First-principles data

## Al₂GaP₂Sb in #119, under 4 GPa
PBEsol results
volume: 22 Å³ per atom

## Sn5C2Ge3 in R3m, at 4 GPa
HSE06 results
volume: 22 Å³ per atom

## HfLaSbO₆ in #149
r2SCAN results
volume: 14 Å³ per atom

## TaZr₂SiC₄ in #156, under biaxial strain of +1.5% in the (112̄0) plane
MACE-MPA-0 (machine-learned potential) results
volume: 15 Å³ per atom

## InZn₃AgS₅ in #1, under 4 GPa
PBEsol results
volume: 20 Å³ per atom

## Al2B4N5As in R3
N12 results
volume: 9 Å³ per atom

## GaCoOsHf in #216
r2SCAN results
volume: 15 Å³ per atom

## BiTi₄Hf₄AsSb₂ in #38
PBEsol results
volume: 19 Å³ per atom

## PtSi₂ in #58
HSE06 results
volume: 16 Å³ per atom

## K2NaAuO in P4/mmm
HSE06 results
volume: 26 Å³ per atom

## InPS₃Se in #1, [001] axis strained uniaxially by -3%
PET-OMAD-S+D3(BJ) (machine-learned potential) results
volume: 23 Å³ per atom

## CoAsO₄ in #12
rVV10 results
volume: 11 Å³ per atom

## Mg₃S₂Se in #160
LDA results
volume: 23 Å³ per atom

## TlNaSe₂S in #8
PET-MAD-S 1.6 (machine-learned potential) results
remark: doubtful: it relaxed to a cell whose proportions differ from the given one's by over 8%
volume: 29 Å³ per atom

## MoRe₂Ti in #225
PET-OMat-S (machine-learned potential) results
volume: 15 Å³ per atom

## CrTi₃N₄ in #221
r2SCAN results
volume: 9 Å³ per atom

## Cu₃Si in #65
PBEsol results
volume: 12 Å³ per atom

## SnCd₄Se₂Te₃ in #160
PET-OMAD-S (machine-learned potential) results
volume: 26 Å³ per atom

## SmKSe₂ in #166
HSE06 results
volume: 31 Å³ per atom

## Rb₃OI in #221
SevenNet-0 (machine-learned potential) results
volume: 36 Å³ per atom

## ScLuLa₂O₆ in #187
r2SCAN results
volume: 19 Å³ per atom

## TlY₂CsS₄ in #187
HSE06 results
volume: 28 Å³ per atom

## NaAuCdSiS2Se2 in P1
r2SCAN+D3(BJ) results
volume: 24 Å³ per atom

## W4Mo3 in R-3m
PBEsol results
volume: 16 Å³ per atom

## LuYKF₇ in #38
PBEsol results
volume: 16 Å³ per atom

## PtMgSrGe₂ in #119, under biaxial strain of +0.75% in the (001) plane
PET-MAD-S 1.6 (machine-learned potential) results
volume: 21 Å³ per atom

## β′-MoO3 in P21/c
r2SCAN results
volume: 13 Å³ per atom
measured: volume = 13.18 Å³/atom (diffraction)

## In₂Al₂AsSb₃ in #5
CAM-B3LYP+SOC results
volume: 30 Å³ per atom

## Nb2VRh in P4/mmm, +1.5% biaxial strain in the (001) plane
revTPSS results
volume: 16 Å³ per atom

## In₂Cu₂TeS₃ in #5
LDA results
volume: 22 Å³ per atom

## Ba2Bi2O2S3 in C2/m, -0.75% biaxial strain in the (100) plane
optB88-vdW results
volume: 25 Å³ per atom

## Be2SeTe in I-42d, +2.25% biaxial strain in the (100) plane
vdW-DF-cx results
volume: 20 Å³ per atom